According to DFT (PBE), a two-dimensional structure of In3GaSe3S (biaxial strain ε∥ = +2.4%) (remark: doubtful) has a harmonic average of the effective mass of holes over crystal directions of 2.629 m₀.

At the r2SCAN meta-GGA level, hexagonal hafnium tantalum niobium nitride (HfTaNb2N4) (No. 187) (P-6m2-ordered, unlike-pair fraction 20%) shows a formation energy of -1.41 eV per atom.

Experimentally, LaCo5 (P6/mmm) at ambient pressure has an ordered moment of 1.6 μB (for Co, 293 K, time-of-flight neutron powder diffraction). According to DFT (PBEsol), CaCu5-type LaCo5 (P6/mmm) (at 3 GPa) has an average DOS within approximately ±0.2 eV of the Fermi level of 1.557 states/eV per atom, a spin polarization near EF of -78.32 % and a largest atomic spin magnetic moment of 1.423 μB.

According to DFT (PBE), orthorhombic lithium manganese chloride (Li2MnCl4) (No. 69) (-1.5% isotropic strain within the (001) plane) (remark: doubtful) has a conduction-band effective mass of 6.55 m₀.

According to PBE+U, rhombohedral calcium yttrium iron oxide (Ca3YFeO6) (No. 167) has a volume of 13.1 A^3/atom.

According to DFT (PBE), trigonal W-Nb compound WNb2 (No. 164) (under biaxial strain of +1% in the (0001) plane, other dimensions fixed) (remark: without LO-TO splitting) has a top zone-centre optical mode of 205 1/cm.

At the PET-OMat-S (machine-learned potential) level, tetragonal Ta-Ga compound Ta2Ga3 (No. 83) shows a bulk modulus K of 136 GPa.

According to SevenNet-l3i5 (machine-learned potential), orthorhombic gallium scandium nitride (GaSc3N4) (No. 25) has a volume of 13.0 A^3/atom.

At the HSE06@PBE level, tetragonal RbLaTa2O7 (rubidium lanthanum tantalate) (No. 123) (under biaxial strain of +3% in the (110) plane, other dimensions fixed) shows a calculated smallest direct gap of 4.310 eV.

At the DFT (PBEsol) level, rhombohedral CsCdAs3O6 (No. 146) shows a bulk modulus K of 26 GPa.

According to PBE+D3(BJ), tetragonal CdGeS2 (No. 140) has a total density of states (TDOS) at EF of 0.357 states/eV per atom.

Measurements on unstrained Ga2O3 (C2/m) find a volume of 10.44 Å³/atom (273 K, diffraction). At the DFT (PBEsol) level, corundum-type gallium sesquioxide (-2% strain applied along the [0001] axis) shows a volume of 9.6 A^3/atom.

At the PET-OMAD-S (machine-learned potential) level, trigonal indium aluminum gallium antimonide (In2AlGaSb4) (No. 156) shows a bulk modulus K of 45 GPa.

At the MACE-MPA-0+D3(BJ) (machine-learned potential) level, rhombohedral rubidium gold oxide (Rb3AuO2) (No. 167) shows a formation energy of -1.10 eV per atom.

At the rev-vdW-DF2 level, trigonal Si2CGe (No. 156) shows a formation energy of 0.18 eV per atom.

At the DFT (PBEsol) level, rhombohedral gallium aluminum oxide (Ga3AlO6) (No. 146) (-2.4% strain applied along the [1-100] axis) shows a lattice parameter a of 4.870 Å, a cell parameter along the c axis of 13.42 Å, a density ρ of 5.906 g/cm3, a ⟨dNN⟩ of 1.893 Å, a shortest bond length from Ga to its first coordination sphere of 1.903 Å and a distance from Ga to its farthest first-shell neighbor of 2.117 Å.